DFT (PBEsol) gives sodium selenite in P321 a calculated direct band gap of 4.280 eV.
HSE06@PBE predicts that PbMgSe2 in Cm has a calculated direct band gap of 1.417 eV.
HSE06@PBE predicts that silicon carbide in P-6m2 has a calculated direct band gap of 3.757 eV. In the lab, SiC (cubic, F-43m) shows a smallest direct gap of 6.0 eV (300 K).
DFT (LDA) predicts that Mo2S3Te in P3m1 (-0.5% uniaxial strain parallel to [11-20]) has a calculated direct band gap of 1.050 eV.
DFT (PBE) gives Na2AlInSi4O12 in C2 (+2.4% biaxial strain in the (001) plane, other dimensions held) a calculated direct band gap of 4.009 eV.
HSE06@PBE predicts that Ga5P2As3 in Imm2 (+2% uniaxial strain along [010], other dimensions held) has a calculated direct band gap of 1.562 eV. In the lab, unstrained GaAs0.6P0.4 (alloy, F-43m) shows a band gap of 1.91 eV (300 K).
DFT (PBE) gives BaAlSiH in P3m1 (+3% isotropic strain within the (10-10) plane) a calculated direct band gap of 1.025 eV.
optB88-vdW gives Mo4S5Se3 in P3m1 (+1.2% isotropic strain within the (0001) plane) a calculated direct band gap of 1.109 eV.
mBJ predicts that CaZn3O4 in Amm2 (-2% biaxial strain in the (010) plane) has a calculated direct band gap of 3.161 eV.
LDA (VWN) gives P-copper tungsten sulfide a calculated direct band gap of 1.610 eV.
HSE06@PBE predicts that alpha-silicon nitride (-0.75% isotropic strain within the (0001) plane) has a calculated direct band gap of 6.342 eV. Experiment gives unstrained Si3N4 (P31c) an optical gap of 5.6 eV (powder, diffuse reflectance edge).
hybrid DFT (HSE06) predicts that SnGeBi2Te5 in R3m (remark: doubtful: the gap is so narrow that the bands may be crossed or inverted) has a calculated direct band gap of 0.174 eV.
DFT (PBE) gives CaBaSn2O6 in Amm2 (at 8 GPa) a calculated direct band gap of 2.088 eV.
hybrid DFT (HSE06) predicts that GeHfO3 in Pm-3m (using the GeTiO3 cell parameters) has a calculated direct band gap of 2.858 eV.
hybrid DFT (HSE06) predicts that Zn5S3Te2 in R3m has a calculated direct band gap of 1.176 eV.
GW (G0W0 from PBE) gives alpha-aluminium oxide (-3.6% isotropic strain within the (0001) plane) a calculated direct band gap of 9.273 eV. In the lab, unstrained Al2O3 (R-3c) shows a band gap of 8.8 eV.
HSE06@PBE gives silver(I) carbonate in P21/m (-0.8% uniaxial strain parallel to [010]) a calculated direct band gap of 2.615 eV.
hybrid DFT (HSE06) gives WMoSSe3 in P3m1 a calculated direct band gap of 1.223 eV.
r²SCAN+rVV10 gives MoSeTe in P-3m1 a calculated direct band gap of 1.317 eV.
DFT (r2SCAN) gives 4H-gallium(II) selenide a calculated direct band gap of 1.424 eV. As measured, GaSe (P63mc) has a band gap of 2.3 eV (film, 3 layers, 77 K, scanning tunnelling spectroscopy).
DFT (r2SCAN) predicts that strontium nitride chloride in R-3m (+1% isotropic strain within the (0001) plane) has a calculated direct band gap of 2.162 eV.
DFT (PBE) gives CdSc2Te4 in I-4 a calculated direct band gap of 1.678 eV.
DFT (LDA) gives GeSn5N8 in I-4 a calculated direct band gap of 0.482 eV.
HSE06@PBE predicts that cubic lead hafnate in Pm-3m (at a pressure of 4 GPa) has a calculated direct band gap of 3.518 eV. When PbHfO3 (perovskite, Pbam) at ambient pressure is measured, the band gap is 3.4 eV (optical measurement).